Computed values

At the PBE+U level, SrLaNi3O7 [Cm] shows a maximum site-projected spin moment of 2.050 Bohr magnetons.

At the SevenNet-0 (machine-learned potential) level, InTe [Fm-3m] ((001)-plane biaxial strain: -1%) (remark: without LO-TO splitting) shows a maximum zone-center phonon frequency (no LO-TO splitting) of 62 cm-1.

At the DFT-PBEsol level, Pb2SnTiO6 [P2_1/c] ((001)-plane biaxial strain: +3%) shows a d_max from Pb to its first coordination shell of 2.875 Å and an out-of-plane strain normal to (001) of -2.421 %.

At the DFT-PBEsol level, Nb2TiN3 [I4/mmm] (with the lattice vectors of Hf2TiN3) shows a mean nearest-neighbour distance of 2.179 Å and an average nearest-neighbor distance at the 6-coordinate Nb site of 2.221 Å.

At the GLLB-SC level, ordered Mg0.5Zn0.5O [R3m] ((0001)-plane biaxial strain: +1%) shows a calculated band-gap energy of 3.74 eV. Measurements on Mg0.5Zn0.5O (alloy) find a band gap of 4.5 eV (film).

At the DFT-PBEsol level, Cu2InGaTe4 [I-4] (under uniaxial strain of +3% in the [001] direction, other dimensions fixed) shows a mean nearest-neighbour distance of 2.618 Å, a shortest center-to-vertex distance in the Te coordination polyhedron of 2.571 Å and a d_max from Te to its first coordination shell of 2.822 Å.

According to DFT (r2SCAN), Ba3ZrTi2O9 [Amm2] (-1% biaxial strain in the (001) plane) has an a-axis lattice constant of 4.039 Å, a b of 5.690 Å, a cell length c of 17.34 Å, a ρ_calc of 6.189 g cm⁻³, a mean nearest-neighbour distance of 2.139 Å and a shortest center-to-vertex distance in the Ti coordination polyhedron of 1.904 Å.

According to r2SCAN+D4, HgAlInTe2Se2 [C2] has a calculated band-gap energy of 1.15 eV.

At the PET-MAD-S 1.6 (machine-learned potential) level, InGa2Sb3 [Imm2] shows a formation energy per atom of -0.23 eV atom⁻¹.

According to DFT (LDA), CdSc2S4 [I-4] has a calculated band-gap energy of 2.20 eV. Measurements on CdSc2S4 (spinel, Fd-3m) find a band gap of 2.3 eV.

According to mBJ, Pb2NiWO6 [Fm-3m] has a magnetization M of 0.20 μB/atom.

At the RPBE level, LiAsO3 [R-3c] shows a m_e* of 0.44 m_0.

According to DFT-PBEsol, FeCo2Pd [P4mm] has a magnetization M of 1.63 μB/atom.

At the DFT-PBE level, ordered Sc0.5In0.5N [R-3m] ((0001)-plane biaxial strain: +1%) (remark: without LO-TO splitting) shows a maximum zone-center phonon frequency (no LO-TO splitting) of 552 cm-1.

At the DFT-PBE level, Ba2ZrNbO6 [P4/mmm] (remark: without LO-TO splitting) shows a maximum zone-center phonon frequency (no LO-TO splitting) of 621 cm-1.

According to DFT (r2SCAN), NaLaRu2O6 [P4/mmm] (on the lattice of NaLaSn2O6) has a density of electronic states g(E) within roughly 0.2 eV on either side of the Fermi level of 0.237 states/eV per atom, an electron spin polarization in an energy window around E_F of -73.47 % and a maximum site-projected spin moment of 1.488 Bohr magnetons.

According to DFT-PBEsol, VHfZrNbO8 [I-4] has a volume of 10.6 A^3/atom.

At the HSE03 level, orthorhombic LaScO3 [Pnma] shows a calculated minimum vertical band gap of 5.613 eV. Experiment gives it a band gap of 6.0 eV (onset of optical conductivity).

At the PET-MAD-S 1.6 (machine-learned potential) level, In2Ga2AlAs5 [R3m] ((0001)-plane biaxial strain: +3%) shows a strain energy per atom of 17.25 meV atom⁻¹ and a half-trace of the in-plane stress tensor (compression negative) of 3.591 GPa.

According to DFT-PBE, CaNiO2 [R-3m] has a m_e* of 1.40 m_0.

According to DFT-PBEsol, NiSi3P4 [I-42m] (+0.75% biaxial strain in the (110) plane) has a strain energy per atom of 1.355 meV atom⁻¹ and a half-trace of the in-plane stress tensor (compression negative) of 1.704 GPa.

According to DFT-PBE, RuNiPt2 [P4/mmm] has a volume of 14.3 A^3/atom.

At the DFT-PBEsol level, Ga3AlAs4 [P3m1] (+0.5% biaxial strain in the (0001) plane) shows a volume of 23.2 A^3/atom.

According to MACE-MPA-0 (machine-learned potential), Zn3SiO5 [P4/nmm] has a volume of 11.0 A^3/atom.